First-principles data

Compound; Symmetry; System; Functional; Remark; Result; measured
Pd5Se2; C2/c; (001) surface, 13.6 Å film; r2SCAN; -; work function Φ 4.99 eV; -
(010)-oriented monoclinic HfNb₃C₂N₂ surface; Cm; 4.6 Å thick layer; optB88-vdW; doubtful: it includes the strain energy of another functional's geometry; γ_surf 3.13 J/m²; -
CrRu2Zn; P4/mmm; -; PBEsol; -; bulk modulus B 246 GPa; -
(11-20)-oriented trigonal strontium magnesium gold germanide SrMgAu₂Ge₂ surface; P-3m1; 4.4 Å thick layer; r2SCAN+SOC; -; work function Φ 3.97 eV; -
cubic potassium manganese hydride K₂MnH₆; Fm-3m; -; PET-OMat-S (machine-learned potential); -; bulk modulus B 15 GPa; -
orthorhombic Ba₂SnBi₂ intermetallic; Immm; (001) face, 10.2 Å thick layer; HSE06; -; theoretical energy gap 0.00 eV; -
monoclinic As₂Se₃; -; Pb(As) (site 2 of 2), sublattice concentration 1/16; HSE06+D3(BJ); doubtful: it includes the strain energy of another functional's geometry; ΔE_sub 0.39 eV; -
aluminum arsenide AlAs; -; -; PBEsol+D3(BJ); doubtful: it includes the strain energy of another functional's geometry; formation energy per atom -0.36 eV atom⁻¹; formation enthalpy -27.8 kcal/mol (298 K)
NaSrAs; F-43m; (110) surface, 10.1 Å film; r2SCAN; -; CBM depth below vacuum 2.39 eV; -
Fe3RhCo2; P4/mmm; (110) surface, 8.1 Å film; HSE06; -; magnetic moment 2.35 μB/atom; -
(010)-oriented monoclinic Pb₅S₂SeTe₂ surface; C2/m; 8.7 Å thick layer; r2SCAN; -; CBM depth below vacuum 3.45 eV; -
(101)-oriented tetragonal hafnium silicide Hf₃Si₂ surface; P4/mbm; 6.4 Å thick layer; rev-vdW-DF2; doubtful: it includes the strain energy of another functional's geometry; γ_surf 2.65 J/m²; -
orthorhombic magnesium iridium oxide MgIrO₄; Pnc2; P(O) (next to 2 Ir and 1 Mg), sublattice concentration 1/16; r2SCAN; -; density of states within about 0.4 eV of the Fermi energy 0.615 states/eV per atom; -
CrB-type NdPt; -; -; MS-B86bl; -; theoretical energy gap 0.00 eV; -
In2TeSe; P-3m1; -; r2SCAN+D3(BJ); -; cell volume per atom 32.8 Å^3/atom; -
RbSb; P212121; -; r2SCAN; -; cell volume per atom 43.4 Å^3/atom; volume 42.17 Å³/atom (diffraction)
orthorhombic BaAu₂SiS₂Se₂; P2₁2₁2; -; HSE06; -; theoretical energy gap 1.84 eV; -
trigonal SnGeSi₄; P3m1; -; BEEF-vdW; -; density of states within about 0.4 eV of the Fermi energy 0.076 states/eV per atom; -
monoclinic Mg₄Se₂I₃Br; Cm; -; HSE06+D3(BJ); -; theoretical energy gap 3.42 eV; -
wolframite-type NiMoO₄; -; Ta(Mo), sublattice concentration 1/4; PBEsol; doubtful; net spin magnetic moment per cell 6.999 μB; -
La2PAs; P4/mmm; neutral As vacancy, 32-atom cell; PBEsol; -; density of states within about 0.4 eV of the Fermi energy 0.291 states/eV per atom; -
(11-20)-oriented trigonal PbCd₂STe₂ surface; P3m1; 4.7 Å thick layer; r2SCAN; -; CBM depth below vacuum 3.10 eV; -
Mo4S5Se2Te; -; neutral Mo vacancy (next to 5 S and 1 Te) in a sheet, 36-atom cell; LDA; -; largest local spin magnetic moment μ_spin 0.000 μB; -
Mg3Sn2ZnO6; Pm; neutral O vacancy (next to 1 Mg and 3 Sn), 24-atom cell, from the pure elements; rVV10; -; formation energy E_f 4.05 eV; -